First-principles data

DFT-r2SCAN run on defect chalcopyrite ZnGa2S4 [I-4], +2% biaxial strain in the (001) plane finished: mean atomic volume = 21.3 Å^3/atom
DFT-r2SCAN run on Fe7W [Im-3m] (remark: doubtful: it includes the strain energy of another functional's geometry) finished: formation enthalpy = 0.10 eV/atom
PBE0@PBE run on high quartz (silicon dioxide) finished: calculated lowest direct band-gap energy E_dir = 8.333 eV; vs experiment: SiO2 (P42/mnm): optical gap = 8.75 eV (single crystal, 290 K, optical absorption threshold)
r2SCAN+D3(BJ) run on Sn4S5Se3 [Pm], Pm order with 46% unlike pairs finished: calculated energy gap = 0.94 eV; vs experiment: SnS1.25Se0.75 (alloy, P-3m1): optical gap = 1.71 eV (300 K, piezoreflectance)
DFT-PBE run on Pb3ZrTi2O9 [Pm] (remark: doubtful: it includes the strain energy of another functional's geometry) finished: formation enthalpy = -2.34 eV/atom
DFT-r2SCAN run on Y2PtZn [P4/mmm] finished: mean atomic volume = 21.9 Å^3/atom
PW91 run on Ca2NH (dicalcium nitride hydride) [P-3m1], [11-20], [1-100] shear strain component = +4.5% (remark: without LO-TO splitting) finished: top zone-centre optical mode = 756 cm-1
DFT-PBE run on In2PAs [P-4m2], +3% shear strain between [110] and [001] finished: strain energy per atom = 2.696 meV atom⁻¹, shearing stress (τ) = 1.058 GPa
DFT-r2SCAN run on WMo2GeSi5 [Cm], -1.2% uniaxial strain along [010] finished: mean atomic volume = 13.6 Å^3/atom
DFT-r2SCAN run on Pb3HfZrTiO9 [P3m1], -1% biaxial strain in the (0001) plane (remark: doubtful) finished: longest Ti bond length in the first coordination shell = 2.062 Å
EAM (force field) run on Fe4Co3Ni [Pmm2], -1% (010) biaxial strain finished: strain energy per atom = 2.261 meV atom⁻¹, average of the two in-plane principal stresses (tension taken as positive) = -3.371 GPa
DFT-r2SCAN run on WN (tungsten mononitride) [P63mc] finished: formation enthalpy = -0.13 eV/atom; vs experiment: WN (δ, WC-type, P-6m2): formation enthalpy = -24.5 kJ/mol, or -0.127 eV/atom (298 K)
rigid-ion Morse (force field) run on cubic BaZrO3 [Pm-3m], -1.2% biaxial strain in the (110) plane (remark: without LO-TO splitting) finished: top zone-centre optical mode = 882 cm-1; vs experiment: unstrained BaZrO3 (cubic perovskite, Pm-3m): highest zone-centre phonon = 516 cm⁻¹ (single crystal, infrared reflectivity with Kramers-Kronig analysis)
EAM (force field) run on TaW [Cmmm], -3% strain applied along the [100] axis finished: lowest zone-center optical phonon frequency (negative if imaginary) = 95.09 cm-1
GFN1-xTB (tight binding) run on 6H-SiC [P63mc], started as P63mc finished: calculated lowest direct band-gap energy E_dir = 2.961 eV; vs experiment: SiC (cubic, F-43m): smallest direct gap = 6.0 eV (300 K)
DFT (LDA) run on Mn2PAsS6, sheet finished: total magnetic moment per atom = 0.40 μB per atom